formula  space group  case  method  remark  result  measured
W2VNb  No. 10  uniaxially strained by +2.4% along [010]  DFT (PBEsol)  -  density of states within about 0.2 eV of the Fermi energy 0.804 states/eV per atom; mean magnitude of the group velocity on the Fermi surface 4.735 10⁵ m/s  -
Al2GaAs3  No. 44  under biaxial strain of +2% in the (001) plane  PET-MAD-S 1.6 (machine-learned potential)  -  strain energy E_s 5.789 meV atom⁻¹; avg. in-plane stress (+ = tension) 1.996 GPa  -
Ni8PdMg3  No. 115  -  EAM (force field)  -  V/N 14 Å³/atom  -
NaCl-type zirconium monoboride  -  in the unit cell of ZrC  DFT (PBE)  -  elastic stiffness constant C44 60.83 GPa; Drude plasma energy ħω_p averaged over directions 7.197 eV; mean ρ_0 × λ over crystal directions 6.762 10⁻¹⁶ Ω m²; Hill-averaged Poisson ratio 0.314; v_L (polycrystal) 7.774 km/s; polycrystalline shear wave velocity 4.048 km/s  -
Ba2PbO4  Pbam  on the lattice of Sr2PbO4  DFT (PBEsol)  without LO-TO splitting  maximum zone-center phonon frequency (no LO-TO splitting) 555 cm^-1  -
AlGa5N6  No. 156  under biaxial strain of -1% in the (0001) plane  PET-OMat-S+D3(BJ) (machine-learned potential)  -  strain energy E_s 3.033 meV atom⁻¹; avg. in-plane stress (+ = tension) -4.408 GPa  -
Mg2Zn3O5  Imm2  -0.5% biaxial strain in the (010) plane  DFT (PBEsol)  -  V/N 12 Å³/atom  -
silver aluminum sulfide  No. 156  -  DFT (PBEsol)  -  V/N 18 Å³/atom  volume = 18.14 Å³/atom (diffraction)
SnMnNa2Te4  No. 8  under +5.4% shear between [010] and [100]  DFT-LDA  -  magnetic moment 0.4 Bohr magnetons per atom  -
Co2SiGe  No. 123  uniaxially strained by -2% along [110]  LDA (VWN)  -  magnetic moment 0.2 Bohr magnetons per atom  -
CaGeSn2O6  No. 123  -  r2SCAN meta-GGA  doubtful  directionally averaged hole effective mass (harmonic mean) 1.187 m_e  -
AlGa4YN6  No. 156  -  HSE06@PBE  -  calculated minimum direct band gap 2.901 eV  -
rocksalt scandium nitride  No. 225  -  DFT-LDA  -  V/N 11 Å³/atom  volume = 11.39 Å³/atom (diffraction)
Mo2NbTa  No. 47  under +3% shear between [010] and [001]  PET-OMat-S (machine-learned potential)  -  strain energy E_s 3.995 meV atom⁻¹; shear stress σ_s 2.552 GPa  -
CuAu-I ordered InGaAs2  P-4m2  -  SevenNet-l3i5 (machine-learned potential)  -  V/N 27 Å³/atom  -
Ta3NbC4  P-6m2  -  LAK  -  calculated band gap 0.0 eV  -
W3TaN4  No. 38  biaxially strained by +2% in the (001) plane, cell otherwise fixed  PET-OMAD-S (machine-learned potential)  -  strain energy E_s 20.34 meV atom⁻¹; avg. in-plane stress (+ = tension) 15.33 GPa  -
ZrTa6SiC4  No. 187  -  MACE-MPA-0 (machine-learned potential)  -  heat of formation -0.5 eV atom⁻¹  -
Ge3S5Te  -  2D sheet  DFT (PBE)  -  mean distance to the closest neighbouring atom 2.444 angstrom; distance between the outermost atomic planes 3.448 angstrom; cell parameter a 3.405 angstrom; lattice parameter b 18.64 angstrom; mean radius of the first coordination shell around the germanium site 2.434 angstrom  -
Sn4S7Se  No. 160  uniaxially strained by +0.75% along [1-100]  DFT (PBE)  -  average lateral strain -0.164 %  -
Ga2PAs  Cm  +4.5% biaxial strain in the (001) plane, other dimensions held  HSE06@PBE  -  calculated band gap 0.5 eV  unstrained GaP0.5As0.5 (alloy, F-43m): band gap = 2.05 eV
Ru2BiTiO6  No. 146  -  DFT (PBEsol)  -  density of states within about 0.2 eV of the Fermi energy 0.520 states/eV per atom; spin polarization P close to the Fermi level -69.91 %; largest local magnetic moment (spin contribution) 0.524 μ_B  -
Be5HgTe6  No. 8  -  DFT (PBEsol)  -  directionally averaged hole effective mass (harmonic mean) 0.277 m_e; G_VRH 33.35 GPa; aggregate Young's modulus Y (VRH) 83.60 GPa; Hill-averaged Poisson ratio 0.254; v_L (polycrystal) 4.149 km/s  -
Al2CoTi  No. 139  -  WC  -  magnetic moment 0.3 Bohr magnetons per atom  -